1. Mg4ZnO5 in C2/m, (100)-oriented surface, 8.6 Å thick: DFT (LDA) electron affinity 4.74 eV
2. ZnHgSTe in P3m1, (11-20)-oriented surface, 4.3 Å thick: PBE+D3 calculated smallest direct gap 2.469 eV
3. rutile tin dioxide, (100)-oriented surface, 7.1 Å thick: DFT-r2SCAN electron affinity 6.21 eV [experiment: SnO2 (rutile, P42/mnm): electron affinity 4.5 eV (approximate, from conduction band minimum versus vacuum)]
4. GaAlCO in P3m1, Zn substitutional on Al, 1 in every 9 substituted: DFT-PBEsol lattice constant a 3.270 Å, lattice constant c 5.066 Å, mean distance from the doped site to its 4 nearest neighbours 2.196 Å, change in volume per atom -0.016 %
5. cubic perovskite potassium magnesium fluoride in Pm-3m, Al substitutional on Mg, 1 in every 7 substituted: DFT-PBE substitution energy 3.61 eV
6. PtSeTe in P3m1, Bi substitutional on Te, 1 in every 9 substituted: DFT-PBE density of states within about 0.4 eV of the Fermi level 0.300 states/eV per atom
7. orthorhombic chromium monoboride, neutral Cr-on-B antisite defect, supercell of 24 atoms: DFT-PBEsol density of states within about 0.4 eV of the Fermi level 0.670 states/eV per atom
8. Bi2Te3 in R-3m, sheet, 1 layer: r2SCAN+D3(BJ) electron affinity 4.21 eV [experiment: Bi2Te3 (R-3m): electron affinity 5.2 eV]
9. Sb2Se2Te in R-3m, two-dimensional crystal, 3 layers thick: HSEsol calculated smallest direct gap 0.566 eV
10. NbMoS4, As substitutional on S (next to 2 Mo and 1 Nb) in a sheet, x_As = 12.5%: DFT-PBEsol (remark: doubtful: the average over energy may be far from the value at the Fermi level itself, and can even change the other way) density of states within about 0.4 eV of the Fermi level 0.569 states/eV per atom
11. TaNbRu2 in P4/mmm, biaxially strained by -0.8% in the (001) plane: DFT-PBEsol density of states within about 0.4 eV of the Fermi level 0.816 states/eV per atom
12. delafossite AuAlO2 in R-3m, (11-20)-oriented surface, 7.2 Å thick: DFT-PBE electron affinity 3.79 eV
13. Ga2PAs in C2/m: HSE06@PBE calculated smallest direct gap 1.272 eV [experiment: GaP0.5As0.5 (alloy, F-43m): smallest direct gap 2.04 eV (polycrystal, 1e+17 carriers per cm³, 300 K, electroreflectance)]
14. AlScO3 in P3m1, sheet, 1 layer: DFT (LDA) (remark: doubtful) ionization potential 9.11 eV
15. α-thorium silicate: DFT-PBEsol static dielectric constant 13.0
16. SnSi3 in R3m, Bi substituting for Si (next to 4 Si), 16.7% Bi: DFT-PBEsol (remark: doubtful) net spin moment of the cell 0.215 μB, largest spin moment on one atom 0.030 μB
17. YAl4N5 in C2/m, (100)-oriented surface, 13.0 Å thick: DFT (LDA) ionization potential 5.50 eV
18. BiSb3Te6, neutral vacant Te site (site 3 of 6) in a sheet, supercell of 20 atoms: DFT (LDA) height between the outermost atoms 7.318 Å, mean outward shift of the defect site's first shell of neighbours -0.150 Å, largest shift of a host atom 0.303 Å
19. indium(III) telluride in Cm: r2SCANh calculated band gap 1.05 eV [experiment: In2Te3 (F-43m): band gap 1.03 eV (polycrystal, spectroscopic ellipsometry)]
20. B2 CoTi, (110)-oriented surface, 4.2 Å thick: DFT-r2SCAN (remark: doubtful) calculated band gap 0.00 eV [experiment: bulk CoTi (Pm-3m): band gap 0 eV (a metal, no gap)]
21. LiAlNi4Se8 in I-4m2, neutral Se-on-Ni antisite, 28-atom cell: DFT-PBEsol mean outward shift of the defect site's first shell of neighbours 0.211 Å, largest shift of a host atom 0.236 Å
22. CuAsS, (001) thin film, thickness t ≈ 11 Å: DFT-PBEsol lattice constant a 3.755 Å, lattice constant b 11.25 Å, mean distance to the nearest neighbour 2.214 Å, height between the outermost atoms 9.741 Å
23. HfZrN2 in P4/mmm, Ti substitutional on Hf, 1 in every 8 substituted: DFT-PBEsol lattice constant a 3.189 Å, lattice constant c 4.510 Å, mean distance from the doped site to its 6 nearest neighbours 2.247 Å, change in volume per atom -0.835 %
24. TiNiSi2 in P4/mmm: PET-OMat-S (machine-learned potential) shear modulus (Hill average) 51.48 GPa, Young's modulus (Hill average) 138.0 GPa, elastic constant C11 188.1 GPa, elastic constant C12 138.7 GPa, elastic constant C13 107.6 GPa, elastic constant C33 214.1 GPa
25. lutetium in P6_3/mmc, (0001)-oriented surface, 10.9 Å thick: revPBE work function 3.09 eV [experiment: Lu (hcp, P63/mmc): work function 3.3 eV]
26. PdNi in R-3m, (10-10) surface, 6.1 Å film: DFT-r2SCAN density of states within about 0.2 eV of the Fermi level 0.774 states/eV per atom, spin polarisation near the Fermi level -64.42 %, largest spin moment on one atom 1.065 μB
27. zincblende gallium arsenide in F-43m, (110)-oriented surface, 12.2 Å thick: DFT-PBEsol calculated smallest direct gap 0.901 eV [experiment: bulk GaAs (F-43m): band gap 1.4 eV (300 K)]
28. InAl2N3 in Pm: DFT (LDA) (remark: doubtful: it includes the strain energy of another functional's geometry) formation energy -1.16 eV/atom
29. TiGeSi in F222, (110)-oriented surface, 8.5 Å thick: AM05 work function 3.76 eV
30. TaNbSe2Te2 in P-6m2, As substituting for Se, 1 in 8: PBE+D3(BJ) lattice constant a 3.541 Å, lattice constant c 13.04 Å, mean distance from the doped site to its 3 nearest neighbours 2.577 Å, change in volume per atom 1.384 %
31. B4N3P in P3m1: PET-MAD-S 1.6 (machine-learned potential) formation energy -0.71 eV/atom
32. B1 sodium fluoride, Ba substitutional on Na, 1 in every 16 substituted: DFT-PBE (remark: doubtful) substitution energy 1.15 eV